[PET-MAD-S 1.6 (machine-learned potential)] tetragonal InN₄Sc₂Y [I4/mmm, #139], +2% uniaxial deformation along [110]: volume = 12.7 Å³/atom
[r²SCAN] Mg4IrPdGe2 [P-6m2]: volume = 17.5 Å³/atom
[PET-OMat-S (machine-learned potential)] BaZrRhAl [F-43m]: volume = 21.5 Å³/atom
[N12] monoclinic RhS₂Te [C2/m, #12], biaxially strained by +1.6% in the (001) plane: volume = 21.0 Å³/atom
[HSE] trigonal CaCu₂Se₂ [P-3m1, #164]: volume = 19.9 Å³/atom
[DFT-LDA] tetragonal CuPt₂Zn₅ [I4/mmm, #139]: volume = 13.2 Å³/atom
[MACE-MPA-0 (machine-learned potential)] monoclinic ordered In₀.₅Ga₀.₅Y₂N₃ [Cm, #8]: volume = 16.2 Å³/atom
[SevenNet-l3i5 (machine-learned potential)] Sn2TaNbO7 [Cm]: volume = 14.2 Å³/atom
[SCAN] tetragonal AgPdSc [I4mm, #107]: volume = 17.5 Å³/atom
[r²SCAN+SOC] trigonal CN₅Ta₅Ti [P3m1, #156]: volume = 10.7 Å³/atom
[rVV10] trigonal HfSe₄Sn [P-3m1, #164], m/n superlattice, m = 1, n = 1: volume = 26.6 Å³/atom
[HSE] orthorhombic HfIn₃Ir₃Mg₃Zr₂ [Imm2, #44]: volume = 17.7 Å³/atom
[PET-OMat-S (machine-learned potential)] orthorhombic AsZn [Pbca, #61], under 8 GPa pressure: volume = 18.2 Å³/atom [measured: AsZn (Pbca) at ambient pressure: volume = 19.49 Å³/atom (300 K, diffraction)]
[GGA-PBEsol] monoclinic AlGaInP₃ [Cc, #9]: volume = 21.8 Å³/atom
[AM05] cubic AgAuNi₂ [Fm-3m, #225]: volume = 13.5 Å³/atom
[DFT-LDA] monoclinic Al₂As₂Cs₂S [C2/m, #12]: volume = 27.7 Å³/atom
[r²SCAN+SOC] trigonal Au₂Mg₂P₄Sr₃ [P-3m1, #164]: volume = 23.1 Å³/atom
[HSE] trigonal AlInO₆W [P312, #149]: volume = 10.4 Å³/atom
[PET-OMat-S (machine-learned potential)] tetragonal La₃N₃Zn [P4/mmm, #123]: volume = 18.3 Å³/atom
[HISS] orthorhombic ordered SrRu₂Si₁.₅Ge₀.₅ [Amm2, #38]: volume = 18.4 Å³/atom
[rSCAN] tetragonal Si₂V₂W [P4/mbm, #127]: volume = 13.4 Å³/atom
[GGA-PBEsol] monoclinic ordered Mg₀.₅Zn₀.₅Se [Cm, #8]: volume = 24.2 Å³/atom
[HSE] RhPt2Sn [P4/mmm]: volume = 15.7 Å³/atom
[DFT-LDA] ZrTi3N4O2 [Amm2]: volume = 14.5 Å³/atom